{"formula": "CaPdAu4", "sg": "F-43m", "xc": "r²SCAN", "E_form [eV/atom]": -0.4}
{"formula": "monoclinic Sr6SbAs2Br3", "sg": "C2/m", "xc": "PBEsol", "E_form [eV/atom]": -1.6}
{"formula": "tetragonal Mg2V2Zr", "sg": "I4/mmm", "xc": "PET-OMAD-S (machine-learned potential)", "remark": "not the ground state", "E_form [eV/atom]": 0.4}
{"formula": "trigonal GaSi5", "sg": "P-3m1", "xc": "PET-MAD-S 1.6 (machine-learned potential)", "remark": "doubtful: it relaxed to a cell whose proportions differ from the given one's by over 8%", "E_form [eV/atom]": 0.6}
{"formula": "trigonal Mg3Pb3Se5Te", "sg": "P3m1", "xc": "vdW-DF3-opt1", "E_form [eV/atom]": -0.7}
{"formula": "rhombohedral BaLa2SnO6", "sg": "R3", "xc": "LDA", "E_form [eV/atom]": -3.1}
{"formula": "orthorhombic AgSb", "sg": "Amm2", "xc": "MS-PBEl", "remark": "doubtful: it includes the strain energy of another functional's geometry", "E_form [eV/atom]": 0.1}
{"formula": "tetragonal Sr2CaAlN3", "sg": "P4/mmm", "xc": "RPA@r2SCAN", "E_form [eV/atom]": -0.8}
{"formula": "rhombohedral Sr2AuP", "sg": "R3m", "xc": "r²SCAN", "E_form [eV/atom]": -1.0}
{"formula": "ScPdGa", "sg": "P-6m2", "xc": "r²SCAN", "E_form [eV/atom]": -0.9}
{"formula": "cubic CaYRh4", "sg": "F-43m", "xc": "PET-OMAD-S (machine-learned potential)", "E_form [eV/atom]": -0.6}
{"formula": "Cd2HgSSe2", "sg": "Cmc21", "xc": "WC", "E_form [eV/atom]": -0.4}
{"formula": "Ta3V3Se4", "sg": "Amm2", "xc": "vdW-DF-C09", "remark": "doubtful: it includes the strain energy of another functional's geometry", "E_form [eV/atom]": -0.5}
{"formula": "trigonal Y3PSe2", "sg": "P-3m1", "xc": "PET-OMat-S (machine-learned potential)", "E_form [eV/atom]": -1.8}
{"formula": "rhombohedral ZnSnSbBi", "sg": "R3m", "xc": "LDA", "E_form [eV/atom]": 0.1}
{"formula": "hexagonal Co6ZnGaSn4", "sg": "P6/mmm", "xc": "optB86b-vdW", "remark": "doubtful: it includes the strain energy of another functional's geometry", "E_form [eV/atom]": -0.1}
{"formula": "tetragonal SrMgO2", "sg": "P4/nmm", "xc": "PBEsol", "E_form [eV/atom]": -2.7}
{"formula": "orthorhombic TiGeSi", "sg": "Cmmm", "xc": "r²SCAN", "E_form [eV/atom]": -0.2}
{"formula": "tetragonal Sr2Pt2InSi", "sg": "P4mm", "xc": "rev-vdW-DF2", "E_form [eV/atom]": -0.6}
{"formula": "hexagonal CoNi5", "sg": "P-6m2", "xc": "HSE06", "E_form [eV/atom]": 0.0}
{"formula": "monoclinic Ga2AlB3N2P4", "sg": "Cm", "xc": "PBEsol+D3(BJ)", "remark": "doubtful: it includes the strain energy of another functional's geometry", "E_form [eV/atom]": -0.4}
{"formula": "orthorhombic HfGeSi2O8", "sg": "Immm", "xc": "HSE06", "E_form [eV/atom]": -2.6}
{"formula": "monoclinic ScSbTi4O11", "sg": "Cm", "xc": "SevenNet-0+D3(BJ) (machine-learned potential)", "E_form [eV/atom]": -2.9}
{"formula": "Ni2SeO", "sg": "Fmmm", "xc": "HSE06", "E_form [eV/atom]": -0.5}
{"formula": "monoclinic RbTaOI4", "sg": "C2", "xc": "SevenNet-l3i5+D3(BJ) (machine-learned potential)", "E_form [eV/atom]": -1.5}
{"formula": "orthorhombic InGa3AlSb5", "sg": "Imm2", "xc": "r²SCAN", "E_form [eV/atom]": -0.2}
{"formula": "monoclinic K2ScSbTe4", "sg": "P2/m", "xc": "PBEsol", "E_form [eV/atom]": -0.9}
{"formula": "NiCu2Al", "sg": "P4/mmm", "xc": "LDA", "E_form [eV/atom]": -0.3}
{"formula": "PdNiGe", "sg": "P4/nmm", "xc": "LDA", "E_form [eV/atom]": -0.5}
{"formula": "tetragonal KHI2", "sg": "I4/mcm", "xc": "r2SCAN+D4", "E_form [eV/atom]": -1.0}
{"formula": "TiFeO3", "sg": "R3c", "xc": "MS1", "remark": "doubtful: it includes the strain energy of another functional's geometry", "E_form [eV/atom]": -2.3, "measured": "TiFeO3 (R-3): formation enthalpy -1237 kJ/mol (298 K, Kubaschewski's thermochemical tables)"}
{"formula": "monoclinic RbNa2Sc3Te6", "sg": "Cm", "xc": "LDA", "E_form [eV/atom]": -1.2}